DFT results

Within PBEsol, CaCN2 (space group R-3m) (+1% biaxial strain in the (0001) plane, other dimensions held) (remark: without LO-TO splitting) is found to have a highest zone-center phonon of 2062 cm⁻¹. Experimentally, unstrained CaCN2 (R-3m) has a highest zone-centre phonon of 2031 cm⁻¹ (powder, IR absorption).